Simulation summary

Bi1 Li1 Sc1 (No. 194) by PBE => volume 21 Å³ per atom
Be2 O3 Zn1 (No. 44), (010) face by r²SCAN => surface energy 1.2 J/m²
vacancy-ordered double perovskite rubidium hexachlorotellurate(IV) by r2SCAN+rVV10 => formation energy -1.6 eV per atom [lab value: formation enthalpy -1231 kJ/mol (powder, 298 K, solution calorimetry in hydrochloric acid)]
In2O3: In2O3 with 2 F and 1 H added, in charge state −1, structure 2985dd by our DFT code (PBEsol) => energy from the start 1.18 eV
Ni2 P2 Rb1 (No. 139) by PBE => density 4.36 g/cm³, energy above competing phases -31 meV/atom, cohesive energy 3.95 eV/atom, states at Fermi level 0.49 per eV per atom
ordered Hf₀.₅Zr₀.₅Ge₂ (No. 2) by BEEF-vdW => volume 18 Å³ per atom
Cs1 F5 Pb2 (No. 140) by r²SCAN => net magnetic moment 0.0 μB per atom
Ag1 Cu1 I2 (No. 164) by HSE06+D3 => formation energy -0.2 eV per atom
BaTeI (Immm) by rev-vdW-DF2 => calculated least direct gap 0.98 eV
LaCuGe (P-6m2) by r²SCAN => net magnetic moment 0.0 μB per atom
Ga1 La1 Li2 S4 (No. 121) by HSE06 => volume 20 Å³ per atom
Cu2 S2 Tl1 (No. 139) by PBE => density 6.63 g/cm³, energy above competing phases -11 meV/atom, cohesive energy 3.29 eV/atom, states at Fermi level 0.56 per eV per atom
Be12 Hf5 Y2 (No. 166) by r²SCAN => density 6.94 g/cm³, cohesive energy 4.66 eV/atom
Au3InBi (Pm) by r2SCAN+rVV10 => density 14.26 g/cm³, energy above competing phases 42 meV/atom, cohesive energy 3.40 eV/atom, states at Fermi level 0.29 per eV per atom
La2Ni2Cd (Cmmm) by r2SCAN+rVV10 => density 7.47 g/cm³, energy above competing phases -6 meV/atom, cohesive energy 4.25 eV/atom, states at Fermi level 0.73 per eV per atom
S1 Sn1 Sr3 (No. 167) by r²SCAN => density 3.87 g/cm³, cohesive energy 3.67 eV/atom
Si: silicon with 1 As, 2 N and 1 H added, in charge state +1, structure d40f9e by our DFT code (PBEsol) => energy from the start -0.87 eV
LAU-type SiO₂ (205 K, 2 bar), single-component Kr by VASP (rev-vdW-DF2) => barrier through the crystal 7.20 RT, log10 of the Henry constant in mmol/(g bar) 2.75
Ba2 Cu1 I1 O2 (No. 166), (0001) face by r2SCAN+rVV10 => surface energy 0.5 J/m²
Cu1 S6 Ta1 Ti2 (No. 148), (112̄0) face by r2SCAN+rVV10 => surface energy 0.7 J/m²
NdRh4B4 (P42/nmc) by r²SCAN => formation energy -0.6 eV per atom
WC-type tantalum monoarsenide by r2SCAN+rVV10 => net magnetic moment 0.0 μB per atom
P1 Pt1 Ru2 Si1 (No. 156) by r²SCAN => density 10.55 g/cm³, energy above competing phases 53 meV/atom, cohesive energy 5.85 eV/atom, states at Fermi level 0.25 per eV per atom
GaAs with its cation plane in contact with +1.35% strained silicon by our DFT code (r2SCAN) (remark: positive if it keeps its carrier in the second material) => valence band offset 0.309 eV, conduction band offset 0.165 eV
RhF3 (R-3c) by an optimally tuned hybrid (PBE-based, with a spin-orbit correction) => calculated excess of the least direct gap over the band gap, by the optimally tuned hybrid 0.10 eV
F1 O4 Rb3 W1 (No. 140) by PBEsol => density 4.84 g/cm³
Li2 O5 Os1 (No. 107) by r2SCAN+rVV10 => density 4.61 g/cm³, cohesive energy 4.73 eV/atom
Ni2 O7 Y2 (No. 227), element: O, temperature: 1200, vacancies: 2 by PET-MAD, by classical dynamics => activation energy of O's diffusion with 2% of its sites empty, in dynamics under a universal potential 0.87 eV
Al1 Na1 Po2 (No. 140) by r2SCAN+rVV10 => formation energy -0.6 eV per atom
MoS2: monolayer MoS2 with 2 C and 1 O added, and 2 S removed, structure b1006f by our DFT code (PBEsol) => energy from the start -0.64 eV
NbC/AlN (11 ML)/GaN at +0% strain with In in plane 2 of the channel by our DFT code (PBE) (remark: planes in order from the GaN) => sheet density 18.1 10¹²/cm², mean barrier height 1.99 eV, least buckling of a nitride plane 0.58 Å, depth of the electron gas 3.85 Å
Pb₃(AsO₄)₂ (lead orthoarsenate) (No. 166) by r²SCAN => density 7.92 g/cm³, energy above competing phases 22 meV/atom, cohesive energy 4.27 eV/atom [lab value: Pb3(AsO4)2 (phase not stated): density 7.8 g/cm³ (given as specific gravity)]